Calculated properties

| formula | symmetry | case | method | remark | result | lab value |
|---|---|---|---|---|---|---|
| ordered Hf0.5Zr0.5O2 | Cmmm, orthorhombic | - | LAK | doubtful: it includes the strain energy of another functional's geometry | E − E(R-3m) -58.80 meV atom⁻¹ | - |
| BGaP2 | P3m1, trigonal | +1% biaxial strain in the (0001) plane | PET-OMat-S (machine-learned potential) | - | energy relative to the unstrained structure 2.242 meV atom⁻¹; average in-plane stress (tensile positive) 2.155 GPa | - |
| ordered In0.8Ga0.2P0.6Sb0.4 | R3m, rhombohedral | -4.5% biaxial strain in the (11-20) plane | WC | - | energy relative to the unstrained structure 36.85 meV atom⁻¹; average in-plane stress (tensile positive) -4.606 GPa | - |
| Zr3CN | R-3 | -1.6% uniaxial strain along [0001] | DFT-r2SCAN | - | avg. transverse strain εT 0.389 % | - |
| MoReS4 | P-6m2, hexagonal | at 8 GPa | optB88-vdW | - | average DOS within approximately ±0.2 eV of the Fermi level 0.447 states/eV per atom | - |
| F3N3Ru2Sr2 | Fmm2, orthorhombic | - | DFT-PBE | - | average DOS within approximately ±0.2 eV of the Fermi level 0.188 states/eV per atom | - |
| Sb2Te3 | - | sheet, -1.5% biaxial strain in its plane | PBE+D3(BJ) | - | valence band maximum below the vacuum level 4.69 eV | - |
| beta-quartz germanium(IV) oxide | P6222, hexagonal | at 12 GPa | PET-OMat-S+D3(BJ) (machine-learned potential) | - | mean atomic volume 14.3 Å³/atom | GeO2 (P42/mnm) at ambient pressure: volume 9.22 Å³/atom (diffraction) |
| HfS2Se2Sn | P3m1, trigonal | -0.75% uniaxial strain along [11-20] | SevenNet-l3i5+D3(BJ) (machine-learned potential) | - | lowest q = 0 optical phonon frequency ν_opt (minus sign if imaginary) 19.77 1/cm | - |
| CoMo2Ru3 | Cm, monoclinic | +2.4% uniaxial strain along [010] | SevenNet-l3i5 (machine-learned potential) | - | mean atomic volume 14.2 Å³/atom | - |
| Fe9Pt2Pd | P4/mmm | +1.5% biaxial strain in the (100) plane | DFT-PBE | - | average DOS within approximately ±0.4 eV of the Fermi level 1.069 states/eV per atom; spin polarisation of the electronic states near the Fermi level -57.17 %; largest local magnetic moment (spin contribution) 2.781 Bohr magnetons; energy relative to the unstrained structure 0.122 meV atom⁻¹; average in-plane stress (tensile positive) 0.070 GPa | - |
| CsCl-type RuSi | Pm-3m | -4.5% uniaxial strain along [001], other dimensions held | RPBE | doubtful | average DOS within approximately ±0.2 eV of the Fermi level 0.122 states/eV per atom | - |
| AsFMo | P-6m2, hexagonal | - | rVV10 | - | average DOS within approximately ±0.2 eV of the Fermi level 0.740 states/eV per atom; spin polarisation of the electronic states near the Fermi level 39.88 %; largest local magnetic moment (spin contribution) 0.548 Bohr magnetons | - |
| In3TeSeS | Cm | - | SevenNet-0+D3(BJ) (machine-learned potential) | without LO-TO splitting | highest optical phonon frequency at Γ 267 1/cm | - |
| Al3Sn | C2/m, monoclinic | - | WC | - | Fermi-level density of states 0.435 states/eV per atom; ⟨vF⟩ 11.16 10⁵ m/s | - |
| Si5GeN8 | Cc | -2.4% uniaxial strain along [100], other dimensions held | revPBE+D3(BJ) | - | effective mass of electrons 0.60 m_e | - |
| Ge3Li3Ni2 | Pn-3m, cubic | - | DFT-PBE | - | mean atomic volume 12.9 Å³/atom | - |
| CuKN2W | P-4m2, tetragonal | - | WC | - | theoretical bandgap 0.00 eV | - |
| ordered Zr0.5Ti0.5O2 | Cmmm, orthorhombic | -0.8% biaxial strain in the (100) plane | DFT-PBE | - | mean atomic volume 11.7 Å³/atom | - |
| cobalt monoboride | Pnma, orthorhombic | at 20 GPa | DFT-PBE | doubtful | average DOS within approximately ±0.2 eV of the Fermi level 0.155 states/eV per atom | - |
| CoPd2Pt | Cm | - | EAM (force field) | - | shear modulus (VRH average) 68.81 GPa; polycrystalline Young's modulus (Hill) 188.8 GPa; polycrystalline Poisson's ratio ν (Hill average) 0.371; vL (polycrystal) 4.902 km/s; speed of sound (shear waves, polycrystal) 2.217 km/s; Debye temperature derived from elastic moduli 309.9 K | - |
| CuGaSi | P4/nmm, tetragonal | -4.5% biaxial strain in the (001) plane | DFT (LDA) | doubtful | energy relative to the unstrained structure 13.86 meV atom⁻¹ | - |
| ordered Ge0.75Sn0.25 | R3m, rhombohedral | - | DFT-PBE | - | mean atomic volume 27.0 Å³/atom | - |
| Fe6Ge3LiSn | R3m, rhombohedral | -1.6% biaxial strain in the (0001) plane | DFT-PBEsol | - | theoretical bandgap 0.00 eV | - |